Calculated properties

r2SCAN+rVV10 predicts that the CsP3Pt4(001) surface (space group #123) has a work function of 4.65 eV.

PBE predicts that CoY2 (space group #140) has a density of 5.60 g/cm³, an energy above competing phases of 75 meV/atom, a cohesive energy of 4.56 eV/atom and a states at Fermi level of 1.42 per eV per atom.

r2SCAN gives F7GaPb2 (space group #2) a formation energy of -2.72 eV per atom.

r2SCAN predicts that anti-Ruddlesden–Popper As2Ca4O (space group #139) has a volume of 22.6 Å³ per atom.

PBE predicts that GeSTh2 (space group #129) has a formation energy of -1.30 eV per atom.

RPBE predicts that Rh/Ru(0001) at +1.5% strain, 290 °C, 10000 Pa (remark: counted from water less hydrogen) has an energy of adsorbed O of 0.75 eV.

HSE06 predicts that FOY (space group #164) has a calculated least direct gap of 6.63 eV. In the lab, FOY (R-3m) shows a band gap of 7.2 eV (powder).

HSE (32% exact exchange) with Kumagai-Oba charge correction gives the Se defect in Al39Ga9N48 (+0.5% strain) a (+/−) depth of 0.142 eV, a correlation energy U of 0.214 eV and an optical ionisation energy of 1.27 eV.

r2SCAN+rVV10 gives Cs2F6Te (space group #186) a formation energy of -2.70 eV per atom.

r2SCAN predicts that Si: silicon with 1 As and 2 C added, and 2 Si removed, structure 901db2 has an energy from the start of -0.20 eV.

r2SCAN gives the (110) surface of MgAu9 (space group P2/m) a surface energy of 0.89 J/m².

HSE06, with the vacuum from r2SCAN+rVV10 gives the (100) surface of monoclinic GaAlO3 (space group C2/m) (against: GaAs) an ionisation energy by HSE06 of 7.86 eV and an electron affinity by HSE06 of 2.67 eV.

r2SCAN+rVV10 predicts that NaTaTe2 (space group #11) has a formation energy of -0.63 eV per atom.

PBEsol gives Ho2IrPt (space group P4/mmm) a volume of 19.5 Å³ per atom.

PBE predicts that the SiW(102) surface (space group #129) has a work function of 4.54 eV.

a fit to the RPA's screening (on r2SCAN's bands) predicts that S2Sr (space group #140) has an inverse range of the screening of 1.30 Å⁻¹.

r2SCAN gives Gd3P4Pd7 (space group #12) a calculated band gap of 0.00 eV.

PBE predicts that the H3C–Si(O)(O)–Si–SH surface dimer under +1% strain has a strain and crowding energy of 0.77 eV per dimer and an ionisation energy of 4.35 eV.

PBEsol gives RhSbTa (space group #62) a density of 13.08 g/cm³ and a states at Fermi level of 0.36 per eV per atom.

VASP (PBEsol) gives CuInSe2 with Zn impurities at 10^18 cm⁻³, obtained under growth conditions of T = 450 °C, anion share 0.8 and Cu share 0.5 a log10 of the holes per cm³ of 20.55, an acceptor level of 0.0386 eV, a log10 of the solubility per cm³ of 21.05 and a supersaturation of -0.440 eV.

r2SCAN predicts that rock-salt AsPa has a net magnetic moment of 0.00 μB per atom.

HSE with 33% exact exchange gives CuGaSe2, doped with 10^19 cm⁻³ Li, grown at 600 °C with anion share 1 and copper share 1 an acceptor level of 0.0408 eV.

HSE06 predicts that KS2Tm (space group #166) (remark: 4f levels left out) has a calculated least direct gap of 4.10 eV.

VASP (PBEsol) gives GaSb grown at 700 °C and anion share 0.85 with Zn and Te doping concentrations of 10^20.7 and 10^19.7 cm⁻³ an acceptor level of 0.0105 eV and a log10 of the solubility per cm³ of 20.81.